Simulation summary

1. Zn6SeS2Te3 in P31m, No. 157, -0.8% biaxial strain in the (0001) plane: DFT (PBEsol) calculated smallest direct gap 0.310 eV
2. B2 MgAg in Pm-3m, No. 221, at 16 GPa: DFT (PBEsol) lattice constant a 3.119 Å, density 7.234 g/cm³, mean distance to the nearest neighbour 2.701 Å, shortest distance from Ag to its first shell of neighbours 2.701 Å, longest distance from Ag to its first shell of neighbours 2.701 Å, change in volume -14.25 % [measured: MgAg (beta', Pm-3m) at ambient pressure: density = 6.013 g/cm³ (single crystal, 350 K); MgAg (CsCl type, Pm-3m) at ambient pressure: a = 3.31 Å (298 K)]
3. K2TaNbO6 in P4mm, -1.6% biaxial strain in the (001) plane: DFT (PBE) strain normal to the (001) plane 2.928 %
4. rutile SnO2 in P42/mnm: DFT-LDA energy relative to the P6222 structure -625.4 meV/atom
5. Na2CrFeF6 in C2/m, No. 12, -2% biaxial strain in the (001) plane: DFT (PBE) net moment 0.75 μB per atom
6. Sr3HfTi2O9 in P4/mmm, No. 123, -1% biaxial strain in the (001) plane: HSEsol calculated smallest direct gap 3.522 eV
7. orthorhombic KNbO3, -1% uniaxial strain along [100]: DFT (PBE) (remark: without LO-TO splitting) top optical phonon 619 cm⁻¹ [measured: unstrained KNbO3 (orthorhombic perovskite, Amm2): highest zone-centre phonon = 600 cm⁻¹ (ceramic, 300 K, Raman)]
8. AlGaN2 in P3m1, No. 156, -1.5% uniaxial strain along [1-100]: TASK hole mass (harmonic mean over directions) 0.610 m_e
9. defect chalcopyrite CdAl2Te4 in I-4: PBE0@PBE calculated band gap 3.04 eV
10. SnSi5 in P3m1, No. 156, on the lattice of GeSi5: r2SCAN meta-GGA elastic constant C33 222.6 GPa, elastic constant C44 51.20 GPa, Poisson's ratio (Hill average) 0.294, longitudinal speed of sound in a polycrystal 7.381 km/s, transverse speed of sound in a polycrystal 3.988 km/s, elastic Debye temperature 484.2 K
11. Ba2TiPbO6 in P4/mmm, No. 123, at 15 GPa: SevenNet-l3i5 (machine-learned potential) volume 13.3 Å³ per atom
12. Li2CaSiO4 in I-42m, at 5 GPa: DFT (PBEsol) change in volume -4.665 %
13. Hg5Se2Te3 in R3m, +3% biaxial strain in the (001) plane, other dimensions held: Stillinger-Weber (force field) lowest optical phonon at the zone centre (negative if imaginary) 22.44 cm⁻¹
14. 1T-TiSe2 in P-3m1, No. 164, +1.6% biaxial strain in the (0001) plane, other dimensions held: rev-vdW-DF2 mean distance to the nearest neighbour 2.568 Å, shortest distance from Se to its first shell of neighbours 2.568 Å, longest distance from Se to its first shell of neighbours 2.568 Å
15. half-Heusler ScPtSb: DFT (PBE) shear modulus (Hill average) 53.87 GPa, Young's modulus (Hill average) 139.4 GPa, elastic constant C11 171.0 GPa, elastic constant C12 83.60 GPa, elastic constant C44 61.95 GPa
16. SnSi5C3Ge3 in P3m1, No. 156: DFT (PBEsol) lattice constant a 3.071 Å, lattice constant c 22.11 Å, density 4.718 g/cm³, mean distance to the nearest neighbour 2.216 Å
17. Na2Te in P63/mmc, No. 194, at 0.5 GPa: PBE+D2 calculated smallest direct gap 0.976 eV
18. In4PBi3 in Amm2: MACE-MPA-0 (machine-learned potential) lowest optical phonon at the zone centre (negative if imaginary) 14.60 cm⁻¹
19. GaAl2N3 in P3m1, +2% biaxial strain in the (11-20) plane: DFT (PBEsol) strain normal to the (11-20) plane -0.946 %
20. Hf2SiN4 in I-42d, No. 122: PET-OMAD-S+D3(BJ) (machine-learned potential) shear modulus (Hill average) 89.81 GPa, Young's modulus (Hill average) 233.9 GPa, elastic constant C11 298.2 GPa, elastic constant C12 155.1 GPa, elastic constant C13 132.2 GPa, elastic constant C33 341.8 GPa
21. MnGeO4 in Cmmm, No. 65, +4.5% shear strain between [001] and [010]: DFT (PBE) largest spin moment on one atom 2.610 μB, energy relative to the unstrained cell 9.441 meV/atom, shear stress 6.957 GPa
22. Mo2RuCo in P4/mmm, No. 123: MACE-MPA-0 (machine-learned potential) shear modulus (Hill average) 97.66 GPa, Young's modulus (Hill average) 259.6 GPa, elastic constant C11 381.5 GPa, elastic constant C12 147.7 GPa, elastic constant C13 204.9 GPa, elastic constant C33 412.5 GPa
23. VSnS4 in P2/m, No. 10, +0.8% uniaxial strain along [001]: r2SCAN meta-GGA density of states within about 0.2 eV of the Fermi level 0.465 states/eV per atom, spin polarisation near the Fermi level 72.14 %, largest spin moment on one atom 1.199 μB
24. Ba2ZrTiO6 in P4/mmm, No. 123, +2% biaxial strain in the (110) plane, other dimensions held: rigid-ion Morse (force field) energy relative to the unstrained cell 13.35 meV/atom, mean in-plane stress, positive in tension 7.340 GPa